DFT results

compound	space group	case	method	remark	computed E$_{g}$ [eV]	measured
wurtzite indium nitride	-	(11$\bar{2}$0) face, 7.1 Å slab	LAK	-	0.77	bulk InN (wurtzite, P63mc): band gap 0.7 eV (298 K, approximate)
Au4N3Br2Cl	C2	-	PBE+D3(BJ)	-	0.00	-
SnSi$_{2}$O$_{6}$	C222	-	HSEsol	-	5.08	-
MoSSe	P6$_{3}$mc	-	r²SCAN	-	0.77	MoSSe (P3m1): optical gap 1.68 eV (film, 1 layer, photoluminescence)
GeCSi$_{4}$	P$\bar{1}$	(1 1 0) face, 13.8 Å slab	HSE06@PBE	doubtful: the step to a band edge, which was taken from another method's bands, may not hold here	0.46	-
gamma-stannous fluoride	-	(0 0 1) face, 10.2 Å slab	r²SCAN	-	3.21	-
RhLi$_{4}$H$_{4}$	I4/m	(0 0 1) face, 8.0 Å slab	PBE	-	0.00	-
Mg4ZnO5	R-3m	-	HSE06	-	5.07	-
rutile ZnF2	P42/mnm	(110) surface, 6.8 Å film	PBE0@PBE	-	6.71	bulk ZnF2 (P42/mnm): band gap 7.0 eV
GeSiN2O	P21	(100) surface, 14.5 Å film	PBE0@PBE	-	5.12	-
Pt$_{2}$SSe$_{3}$	Cm	(0 1 0) face, 3.7 Å slab	PBEsol	-	0.77	-
Al$_{5}$PAs$_{4}$	Imm2	-	RPBE	-	1.57	-